{"compound": "tetragonal SnCdO₂", "space_group": "P4mm", "method": "LDA", "mean atomic volume [Å^3/atom]": 16.1}
{"compound": "MnI2", "system": "sheet, on the lattice of MgI2", "method": "PBE", "minimum optical phonon frequency ω_min at the Γ point (imaginary modes negative) [1/cm]": 58.60}
{"compound": "trigonal InGaAlAs₃", "space_group": "P3m1", "method": "MACE-MPA-0 (machine-learned potential)", "remark": "without LO-TO splitting", "maximum zone-center phonon frequency (no LO-TO splitting) [1/cm]": 334}
{"compound": "alpha-BeCl2", "space_group": "Ibam", "method": "PBEsol+D3", "CBM effective mass [m_e]": 0.38}
{"compound": "tetragonal Gd₂O₂Se", "space_group": "I4/mmm", "system": "same cell size and shape as Gd₂O₂Te", "method": "PBEsol", "largest single-site spin moment (m_max) [Bohr magnetons]": 6.779}
{"compound": "orthorhombic NbMo₃O₈", "space_group": "C222", "method": "SevenNet-l3i5 (machine-learned potential)", "remark": "without LO-TO splitting", "maximum zone-center phonon frequency (no LO-TO splitting) [1/cm]": 670}
{"compound": "In₂GaSe₂S", "system": "sheet, uniaxial strain of -1.5% parallel to the shortest primitive vector", "method": "PBEsol", "ionization potential (IP) [eV]": 5.91}
{"compound": "cubic K₂SnBr₆", "space_group": "Fm3̄m", "system": "at p = 2 GPa", "method": "PBE", "CBM effective mass [m_e]": 0.26}
{"compound": "ScSbSeTe₂", "system": "sheet, +2.4% equibiaxial in-plane strain", "method": "revTPSS", "remark": "doubtful", "ionization potential (IP) [eV]": 5.90}
{"compound": "SiO2", "space_group": "Cmce", "system": "+0.5% uniaxial strain along [010]", "method": "MACE-MPA-0+D3(BJ) (machine-learned potential)", "mean atomic volume [Å^3/atom]": 17.5, "lab value": "unstrained SiO2 (P3121): volume 12.58 Å³/atom (diffraction)"}
{"compound": "alpha-GaN", "method": "PET-MAD-S 1.6+D3(BJ) (machine-learned potential)", "remark": "without LO-TO splitting", "maximum zone-center phonon frequency (no LO-TO splitting) [1/cm]": 691, "lab value": "highest zone-centre phonon 692 cm⁻¹ (300 K, inelastic x-ray scattering)"}
{"compound": "Li2PdH4", "space_group": "I4/mmm", "method": "LDA", "CBM effective mass [m_e]": 0.32}